DFT results

SevenNet-0+D3(BJ) (machine-learned potential) gives trigonal SrBi₂O₆ (space group P3̄1m) a ΔHf of -1.48 eV/atom. r2SCAN meta-GGA predicts that rhombohedral NiF₃ (space group R3̄c) (remark: doubtful) has an average nearest-neighbour interatomic distance of 1.858 Å, a lattice parameter along the a axis of 4.787 Å and a cell parameter along the c axis of 12.88 Å. BEEF-vdW gives Ni2AgSb (space group Fm-3m) a ΔHf of 0.00 eV/atom. GGA-PBEsol gives orthorhombic Cs₂KMoBr₃F₃ (space group Fmm2) a net magnetization of 0.30 μ_B/atom. HSE06 hybrid DFT predicts that L12 Mg3In (space group Pm-3m) has a calculated bandgap energy of 0.00 eV. Experimentally, Mg3In (Pm-3m) has a band gap of 0 eV (AuCu3 type, a metal, no gap). PET-OMat-S (machine-learned potential) gives tetragonal Ag₂CuIn (space group I4/mmm) an average volume per atom of 17.4 Å³/atom. GGA-PBEsol gives orthorhombic Ba₂TiZrO₆ (space group Amm2) an elastic Debye temperature θD of 520.2 K. DFT-LDA gives tetragonal Pd₃CoAg₂ (space group P4/mmm) a net magnetization of 0.42 μ_B/atom. r2SCAN meta-GGA gives LiBaSb (space group P63/mmc) a direction-averaged lattice contribution to the thermal conductivity at 300 K of 3.559 W/m·K, a phonon thermal conductivity perpendicular to the c-axis at 300 K of 3.745 W/m·K, a lattice thermal conductivity in the c direction at 300 K of 3.189 W/m·K and a Tr(κL)/3 at 300 K with zero isotopic mass variance of 3.676 W/m·K. HSE06 hybrid DFT gives tetragonal TiSiSb (space group P4/nmm) (remark: doubtful: it includes the strain energy of another functional's geometry) a ΔHf of -0.52 eV/atom. r2SCAN meta-GGA predicts that rhombohedral Mg₂GaBiO₆ (space group R3) has an average volume per atom of 10.9 Å³/atom. HSE06 hybrid DFT gives Ta3NbAsBi3 (space group Cm) (remark: doubtful: it includes the strain energy of another functional's geometry) a ΔHf of 0.12 eV/atom. vdW-DF-cx predicts that tetragonal PbCl₄ (space group I4̄2m) has a ΔHf of -0.72 eV/atom. optB88-vdW predicts that Hf4AgN2S (space group P-6m2) has a mean density of states in a window of roughly ±0.2 eV centred on EF of 0.475 states/eV per atom. GGA-PBEsol predicts that hexagonal BaZnGe (space group P6₃/mmc) has an average volume per atom of 26.6 Å³/atom. In the lab, BaZnGe (P63/mmc) shows a volume of 27.68 Å³/atom (diffraction). GGA-PBEsol predicts that hexagonal Ni₃CuSn₂ (space group P6/mmm) has a basal-plane ρλ of 25.63 10⁻¹⁶ Ω m², an out-of-plane (c-axis) ρλ product of 8.405 10⁻¹⁶ Ω m², a Hill-averaged Poisson ratio of 0.328, a polycrystalline longitudinal sound velocity of 4.891 km/s, a polycrystalline transverse sound velocity of 2.476 km/s and an elastic Debye temperature θD of 330.3 K. r2SCAN meta-GGA predicts that orthorhombic CdZn₃SeTe₃ (space group Amm2) has a calculated bandgap energy of 1.36 eV. r2SCAN meta-GGA gives cubic Cs₂LiYI₆ (space group Fm3̄m) a calculated Eg^dir of 3.443 eV. HSE06 hybrid DFT predicts that rhombohedral K₂CdSnCl₆ (space group R3̄) has a calculated bandgap energy of 3.21 eV. PET-OMAD-S (machine-learned potential) gives hexagonal MnCo (space group P6̄m2) a VRH shear modulus G of 136.6 GPa, a Hill Young's modulus EH of 354.4 GPa, a single-crystal elastic constant C11 of 470.0 GPa, a single-crystal elastic constant C12 of 233.6 GPa, a single-crystal elastic constant C13 of 168.8 GPa and a single-crystal elastic constant C33 of 546.4 GPa. r2SCAN+D3(BJ) predicts that orthorhombic CdSn₃O₄ (space group Amm2) (remark: without LO-TO splitting) has a top zone-centre optical mode of 534 cm⁻¹. r2SCAN meta-GGA gives tetragonal BaSb₂O₆ (space group P4/mmm) (biaxially strained by +1% in the (001) plane) an average volume per atom of 14.2 Å³/atom. Measurements on unstrained BaSb2O6 (P-31m) find a volume of 15.59 Å³/atom (294 K, diffraction). HSE06 hybrid DFT predicts that MnGaGe (space group P4/nmm) (-2.4% uniaxial strain along [100]) (remark: doubtful) has an average volume per atom of 17.0 Å³/atom. PET-OMAD-S (machine-learned potential) gives tetragonal IrRhPt₁₀ (space group I4/mmm) (+3% biaxial (001) strain at constant perpendicular cell length) an energy relative to the unstrained structure of 45.08 meV atom⁻¹ and a mean biaxial stress (tension positive) of 15.12 GPa. WC predicts that rhombohedral RbBiS₂ (space group R3̄m) has an average volume per atom of 28.0 Å³/atom. GGA-PBEsol predicts that monoclinic Mg₅TaO₆ (space group C2/m) has a Hill-averaged Poisson ratio of 0.373, a polycrystalline longitudinal sound velocity of 5.863 km/s, a polycrystalline transverse sound velocity of 2.639 km/s and an elastic Debye temperature θD of 413.7 K. LDA+U gives tetragonal CsK₄CuO₂Se (space group P4/mmm) a calculated bandgap energy of 1.44 eV. PET-MAD-S 1.6 (machine-learned potential) predicts that tetragonal CaLu₂SbN (space group P4/mmm) has a lowest optical phonon frequency at Γ (imaginary shown as negative) of 84.81 cm⁻¹. rVV10 gives trigonal HfTiSe₂Te₂ (space group P3m1) an average volume per atom of 27.1 Å³/atom. DFT-LDA predicts that rhombohedral Al₄C₃ (space group R3̄m) has a calculated Eg^dir of 2.105 eV. GW (G0W0 from PBE) gives rhombohedral CsRbHCl (space group R3m) (biaxially strained by +0.8% in the (0001) plane) a calculated bandgap energy of 5.47 eV. GGA-PBEsol gives orthorhombic RhPt₃ (space group Pmmm) a resistivity ρ at 300 K of 9.7 uOhm cm.